DFT results

Compound	Symmetry	Case	Method	Remark	Result	observed
(110) monoclinic Cd₂Mn₃O₈ surface	C2/m	t_film = 15.1 Å	PBEsol	not the ground state	largest atomic spin magnetic moment 2.569 μB	-
Rb5Co2O4	P-1	-	LDA	-	largest atomic spin magnetic moment 2.185 μB	-
orthorhombic Rb₂ZnGe	Cmcm	neutral Liᵢ, cell size N_atoms = 32	PBE0	-	largest atomic spin magnetic moment 0.056 μB	-
ilmenite NiTiO₃	R3̄	-	N12	not the ground state	largest atomic spin magnetic moment 1.466 μB	ordered moment 2.3 μB (for Ni, neutron diffraction)
trigonal SrRuIrO₆	P312	-	r2SCAN	doubtful	largest atomic spin magnetic moment 1.436 μB	-
cubic U₃Pd₃Sb₄	I4̄3d	-	PBEsol	-	largest atomic spin magnetic moment 1.919 μB	-
MoCr	-	(110) film, about 10 Å thick, with Fe for the outermost Cr	PBEsol	doubtful	largest atomic spin magnetic moment 0.841 μB	-
ErVO4	I41/a	(001) surface, 8.3 Å film	HSE06	-	largest atomic spin magnetic moment 2.959 μB	-
rhombohedral NiMoF₆	R3̄	-	r2SCAN	-	largest atomic spin magnetic moment 1.732 μB	-
monoclinic MnCoO₄	C2/m	freestanding sheet, 1L	HSE06+D3(BJ)	-	largest atomic spin magnetic moment 2.803 μB	-
Mn2CoAl	F-43m	-	PBEsol+SOC	doubtful: the moment doesn't fit the electron count, so bands are partly filled on this k-mesh	largest atomic spin magnetic moment 3.056 μB; largest magnitude of the atomic orbital moment μL 0.061 μB	-
monoclinic Mg₂Cr₂O₇	C2/m	-	r2SCAN	-	largest atomic spin magnetic moment 0.907 μB	-
tetragonal Cs₂AgF₅	P4/mmm	neutral Vac_{Ag}, cell size N_atoms = 32	r2SCAN	-	largest atomic spin magnetic moment 0.403 μB	-
Ag2CrGaF8	Cmmm	-	PBEsol	-	largest atomic spin magnetic moment 2.475 μB	-
rhombohedral BaFe₂P₂O₈	R3̄	-	PBEsol	-	largest atomic spin magnetic moment 3.392 μB	ordered moment 5 μB (for Fe, powder neutron diffraction)
NpOSe	P4/nmm	-	PBEsol	-	largest atomic spin magnetic moment 2.700 μB	-
(111) cubic Rb₂ReCl₆ surface	Fm3̄m	t_film = 23.0 Å	HSE06	not the ground state	largest atomic spin magnetic moment 2.123 μB	-
monoclinic Rb₃FeO₃	C2/m	-	vdW-DF-cx	-	largest atomic spin magnetic moment 3.617 μB	-
MnCO3	P2/c	-	TASK	not the ground state	largest atomic spin magnetic moment 4.667 μB	MnCO3 (calcite, R-3c): ordered moment 5 μB (for Mn)
LiHSe	Cc	As substituting for Se, 1 in 24	HSE06	doubtful: the result may have an error that comes from the set-up or the analysis	largest atomic spin magnetic moment 0.101 μB	-
Na6Ca3Ge3SeBr17	P1	-	r2SCAN	-	largest atomic spin magnetic moment 0.232 μB	-
rhombohedral Sc₂C₃N₆	R3̄c	Ti_{Sc}, substituted fraction x = 1/8	r2SCAN	doubtful: the run may have ended in a false, metastable or unconverged electronic or spin state	largest atomic spin magnetic moment 0.727 μB	-
(112̄0) hexagonal CeAgGe surface	P6₃mc	t_film = 6.7 Å	PBEsol+SOC	-	largest atomic spin magnetic moment 0.768 μB; largest magnitude of the atomic orbital moment μL 0.674 μB	-
(112̄0) trigonal CrTiHfN₃ surface	P3m1	t_film = 4.6 Å	HSE03	not the ground state	largest atomic spin magnetic moment 3.035 μB	-
(010) monoclinic Na₂CrF₄ surface	P2₁/c	t_film = 14.0 Å	r2SCAN	-	largest atomic spin magnetic moment 3.265 μB	-
orthorhombic SrFe₂OSe₂	Pmmn	-	OFR2	not the ground state	largest atomic spin magnetic moment 3.394 μB	ordered moment 3.46 μB (for Fe, 10 K, neutron powder diffraction)
monoclinic Cu₂Ge₃O₈	C2/m	-	HSE06	not the ground state	largest atomic spin magnetic moment 0.784 μB	-
trigonal InGa₂N₂As	P3m1	neutral As_{In} (site 1 of 2), cell size N_atoms = 48	r2SCAN	-	largest atomic spin magnetic moment 0.000 μB	-
(010) monoclinic ZrVS₄ surface	Pc	t_film = 6.0 Å	HSE06	-	largest atomic spin magnetic moment 1.163 μB	-
LaCrCl5F	I4mm	-	r2SCAN+rVV10	-	largest atomic spin magnetic moment 2.551 μB	-
CsRb2CrF6	Fm-3m	-	PBEsol+SOC	-	largest atomic spin magnetic moment 2.794 μB; largest magnitude of the atomic orbital moment μL 0.037 μB	-
triclinic La₂ScFeO₆	P1̄	neutral Vac_{La}, cell size N_atoms = 30	HSE06	not the ground state	largest atomic spin magnetic moment 4.146 μB	-